First-principles data

Task: estimate the AM05 result for tetragonal CaAgCuSi$_{2}$ (#119) (P = 6 GPa).
Answer: calculated bandgap 0.00 eV

Task: estimate the revTPSS result for hexagonal Zr$_{2}$N$_{2}$Te (#194) (P = 5 GPa).
Answer: calculated bandgap 0.00 eV

Task: estimate the HSE06 result for Hg3MgS4 (P-43m).
Answer: calculated bandgap 1.36 eV

Task: estimate the PBEsol result for tetragonal AgCu$_{5}$ (#123) (+1.5% [110] uniaxial strain, lateral dimensions fixed).
Answer: calculated bandgap 0.00 eV

Q: What does r2SCAN+D3(BJ) give for hexagonal Ar (#194) (P = 3 GPa)?
A: The calculated bandgap is 10.06 eV.
In the lab, Ar (Fm-3m) at ambient pressure shows a band gap of 14.2 eV (exciton series limit in absorption and reflection).

Q: What does HSE06 give for rhombohedral KN$_{3}$ (#166)?
A: The calculated bandgap is 5.39 eV.

Q: What does WC give for monoclinic MgHg$_{2}$S$_{3}$ (#9) (under uniaxial strain of +3.6% in the [010] direction)?
A: The calculated bandgap is 0.65 eV.

Q: What does GFN1-xTB (tight binding) give for hexagonal-diamond Ge (#194) (under uniaxial strain of +2% in the [1$\bar{1}$00] direction)?
A: The calculated bandgap is 0.00 eV.